Within r²SCAN+rVV10, Ag2ScAlTe4 (space group I-4) (at 300 K) is found to have a lattice thermal conductivity (a) of 0.66 W/(m K), a lattice thermal conductivity (b) of 0.66 W/(m K) and a lattice thermal conductivity (c) of 0.63 W/(m K). stannite SnHgCu2Te4 (T = 300 K) was studied in r²SCAN+rVV10, where its lattice thermal conductivity (a) equals 2.8 W/(m K), its lattice thermal conductivity (b) equals 2.8 W/(m K) and its lattice thermal conductivity (c) equals 1.9 W/(m K). In experiments on it, the thermal conductivity is 1.1 W/(m K) (295 K, less the electrons' part, lattice part). Zr$_2$Br$_3$Cl$_3$ (space group P-62m, no. 189) (T = 300 K) was studied in r²SCAN+rVV10, where its lattice thermal conductivity equals 2.2 W/(m K), its isotopically pure lattice thermal conductivity equals 2.2 W/(m K), its lattice thermal conductivity in 100 nm grains equals 1.8 W/(m K), its lattice thermal diffusivity equals 1.6 mm²/s, its isochoric heat capacity equals 1.35 MJ/(m³ K) and its heat capacity weighted anharmonic linewidth percent of frequency equals 2.9. Zn$_2$Fe(PO$_4$)$_2$ (space group P-1, no. 2) (T = 300 K) was studied in r²SCAN+U, where its lattice thermal conductivity (a) equals 2.4 W/(m K), its lattice thermal conductivity (b) equals 2.4 W/(m K) and its lattice thermal conductivity (c) equals 2.2 W/(m K). SrCaF4 (space group P4/mmm) (at 600 K) was studied in DFT-r2SCAN, where its lattice thermal conductivity (a) equals 3.1 W/(m K), its lattice thermal conductivity (b) equals 3.1 W/(m K) and its lattice thermal conductivity (c) equals 2.4 W/(m K). Within r²SCAN+rVV10, wurtzite InAs (space group P6$_3$mc, no. 186) (T = 600 K) is found to have a lattice thermal conductivity (a) of 9.2 W/(m K), a lattice thermal conductivity (b) of 9.2 W/(m K) and a lattice thermal conductivity (c) of 9.7 W/(m K). Within DFT-r2SCAN, SrAl$_2$S$_4$ (space group Fddd, no. 70) (T = 600 K) is found to have a lattice thermal conductivity of 1.7 W/(m K), an isotopically pure lattice thermal conductivity of 1.7 W/(m K), a lattice thermal conductivity in 100 nm grains of 1.3 W/(m K), a lattice thermal diffusivity of 0.99 mm²/s, an isochoric heat capacity of 1.69 MJ/(m³ K) and a heat capacity weighted anharmonic linewidth percent of frequency of 3.1. Within r²SCAN+rVV10, Mn2Ga2Se5 (space group P-3m1) (at 300 K) is found to have a lattice thermal conductivity of 2.9 W/(m K), an isotopically pure lattice thermal conductivity of 3.0 W/(m K), a lattice thermal conductivity in 100 nm grains of 2.1 W/(m K), a lattice thermal diffusivity of 1.7 mm²/s, an isochoric heat capacity of 1.72 MJ/(m³ K) and a heat capacity weighted anharmonic linewidth percent of frequency of 3.3. Cs$_3$SbS$_3$ (space group P2$_1$3, no. 198) (T = 300 K) was studied in r²SCAN+rVV10, where its lattice thermal conductivity equals 0.21 W/(m K), its isotopically pure lattice thermal conductivity equals 0.21 W/(m K), its lattice thermal conductivity in 100 nm grains equals 0.20 W/(m K), its lattice thermal diffusivity equals 0.21 mm²/s, its isochoric heat capacity equals 1.04 MJ/(m³ K) and its heat capacity weighted anharmonic linewidth percent of frequency equals 7.6. LiRhS$_4$ (space group P2$_1$/c, no. 14) (T = 300 K) was studied in DFT-r2SCAN, where its lattice thermal conductivity equals 15 W/(m K), its isotopically pure lattice thermal conductivity equals 15 W/(m K), its lattice thermal conductivity in 100 nm grains equals 9.1 W/(m K), its lattice thermal diffusivity equals 6.9 mm²/s, its isochoric heat capacity equals 2.19 MJ/(m³ K) and its heat capacity weighted anharmonic linewidth percent of frequency equals 1.1. Within DFT-r2SCAN, LiGdO2 (space group Pnma) (at 300 K) is found to have a lattice thermal conductivity of 4.7 W/(m K), an isotopically pure lattice thermal conductivity of 4.7 W/(m K), a lattice thermal conductivity in 100 nm grains of 3.1 W/(m K), a lattice thermal diffusivity of 1.8 mm²/s, an isochoric heat capacity of 2.57 MJ/(m³ K) and a heat capacity weighted anharmonic linewidth percent of frequency of 5.2. AgRu(PO$_4$)$_2$ (space group C2/m, no. 12) (T = 300 K) was studied in DFT-r2SCAN, where its lattice thermal conductivity equals 3.0 W/(m K), its isotopically pure lattice thermal conductivity equals 3.0 W/(m K), its lattice thermal conductivity in 100 nm grains equals 2.6 W/(m K), its lattice thermal diffusivity equals 1.3 mm²/s, its isochoric heat capacity equals 2.22 MJ/(m³ K) and its heat capacity weighted anharmonic linewidth percent of frequency equals 2.9.